ilmenite-type SnZnO3 / HSE06 / calculated E_gap 3.23 eV; vs experimental value: band gap 3.7 eV (powder, optical absorption)
MgGa2SiN4 (I-42m), -3% biaxial strain in the (001) plane / PET-MAD-S 1.6 (machine-learned potential) / average volume per atom 10.7 Å^3/atom
Lu2Ba2O5 (#123), biaxial ε∥ = +1.5%, (001) plane / r2SCAN (remark: without LO-TO splitting) / highest Γ-point phonon frequency 735 1/cm
LuZrGe4 (Pm) / r2SCAN / DOS within ~0.2 eV of EF 0.273 states/eV per atom
Y6MoO12 (R-3), +1.5% uniaxial strain along [11-20] / PET-MAD-S 1.6 (machine-learned potential) / average volume per atom 13.6 Å^3/atom
anatase-type SnO2 (I41/amd) / LDA / average volume per atom 13.5 Å^3/atom; vs experimental value: SnO2 (P42/mnm): volume 11.91 Å³/atom (diffraction)
ordered W1.5Mo3.5Ta (#71) / rev-vdW-DF2 (remark: doubtful: it includes the strain energy of another functional's geometry) / WMo3–WTa3 mixing energy (Fm-3m endmembers as reference) -90.49 meV per atom
AlIn2NAs2 (#119), +1% (001) biaxial strain, out-of-plane dimension fixed / PBEsol / strain energy 2.226 meV per atom / average in-plane stress (tensile positive) 1.701 GPa